Calculated properties

BaZnOS (Cmcm) by PBE0@PBE -> calculated smallest direct gap 4.495 eV
MgCo6P4 (P-6m2), +1% strain applied along the [0001] axis by PBEsol -> volume 11.0 Å³/atom [measured: unstrained MgCo6P4 (P-6m2): volume 11.62 Å³/atom (diffraction)]
nitratine (NaNO3), under uniaxial strain of +1% in the [11-20] direction, other dimensions fixed by r2SCAN -> mean distance to the nearest neighbour 1.481 Å, shortest distance from Na to its first shell of neighbours 2.368 Å, longest distance from Na to its first shell of neighbours 2.382 Å
Si2CN4 (Aea2), under biaxial strain of +2.4% in the (001) plane by GFN1-xTB (tight binding) -> volume 14.7 Å³/atom
HfTiO4 (P21), -1.5% biaxial strain in the (001) plane by PET-OMat-S+D3(BJ) (machine-learned potential) -> energy relative to the unstrained cell 6.378 meV/atom, mean in-plane stress, positive in tension -6.526 GPa
BiSbTe3, sheet, both in-plane lattice constants changed by +3% by SCAN -> calculated band gap 0.59 eV
ZrNiSi2 (Pmc21), +0.5% biaxial strain in the (100) plane by PBEsol -> density of states within about 0.2 eV of the Fermi level 0.571 states/eV per atom, energy relative to the unstrained cell 0.703 meV/atom, mean in-plane stress, positive in tension 1.521 GPa
α-Sr3P2O8 (R-3m) by r2SCAN -> calculated smallest direct gap 6.613 eV
Hf2ZrTiO8 (Pm), -1.6% strain applied along the [010] axis by PBEsol -> longest distance from Ti to its first shell of neighbours 2.262 Å, mean transverse strain 0.414 %
SnGeO4 (P21/c) by PBE0@PBE -> calculated smallest direct gap 3.162 eV
VO2(R), -2.4% strain applied along the [001] axis by PBE -> calculated band gap 0.00 eV [measured: unstrained VO2 (phase not stated): optical gap 0.6 eV (threshold of d-d transitions, semiconducting phase, optical absorption)]
SiS2 (P42/nmc) by PBE+D3(BJ) -> volume 20.5 Å³/atom [measured: SiS2 (I-42d): volume 21.34 Å³/atom (diffraction)]
PbHgSeTe (R3m), at the lattice parameters of CdHgSeTe by LDA (remark: doubtful) -> density of states within about 0.2 eV of the Fermi level 0.027 states/eV per atom
Mg3SnGe2Si2N8 (P1) by PET-OMat-S (machine-learned potential) -> lowest optical phonon at the zone centre (negative if imaginary) 116.7 cm⁻¹
Mo3ReS8 (Pmm2), +1% uniaxial strain along [001] by PBE+D3(BJ) -> lattice constant a 3.128 Å, lattice constant b 12.03 Å, lattice constant c 5.507 Å, density 5.854 g/cm³, mean distance to the nearest neighbour 2.393 Å, shortest distance from Mo to its first shell of neighbours 2.397 Å
Zn3SSeTe (Cm), -1.6% uniaxial strain along [010] by PBE -> lattice constant a 13.57 Å, lattice constant b 4.026 Å, lattice constant c 5.810 Å, density 5.035 g/cm³, mean distance to the nearest neighbour 2.431 Å, shortest distance from Zn to its first shell of neighbours 2.362 Å
1T-HfSe2 by HSE06 -> calculated band gap 0.89 eV [measured: band gap 1.13 eV (CdI2 type, indirect, optical absorption)]
Mn2SSe (P3m1) by WC (remark: not the ground state; doubtful) -> density of states within about 0.2 eV of the Fermi level 0.409 states/eV per atom, spin polarisation near the Fermi level -39.25 %
orthorhombic TiNiSi, under biaxial strain of +1% in the (001) plane by PBE -> lattice constant a 6.220 Å, lattice constant b 3.700 Å, lattice constant c 6.982 Å, density 5.565 g/cm³, mean distance to the nearest neighbour 2.412 Å, shortest distance from Ni to its first shell of neighbours 2.315 Å [measured: TiNiSi (Pnma): a = 6.139 Å (powder, Guinier X-ray diffraction, on the paper's own axes)]
Ga7P6As (Cm) by PBEsol -> mean distance from the Ga site to its 4 nearest neighbours 2.369 Å
MnFe2Co (C2/m) by LDA -> density of states within about 0.2 eV of the Fermi level 1.006 states/eV per atom, spin polarisation near the Fermi level 38.87 %, largest spin moment on one atom 2.576 μB
LiIn3 (Pm-3m) by MACE-MPA-0 (machine-learned potential) -> bulk modulus 36 GPa
B2NP (R3m) by PBEsol (remark: doubtful: the gap is so narrow that the bands may be crossed or inverted) -> calculated smallest direct gap 1.315 eV
AlN (F-43m) by PBEsol -> density 3.245 g/cm³, mean distance to the nearest neighbour 1.896 Å, lattice constant a 4.378 Å, mean distance from the N site to its 4 nearest neighbours 1.896 Å [measured: a = 4.38 Å (zincblende); AlN (wurtzite, P63mc): density 3.26 g/cm³ (300 K)]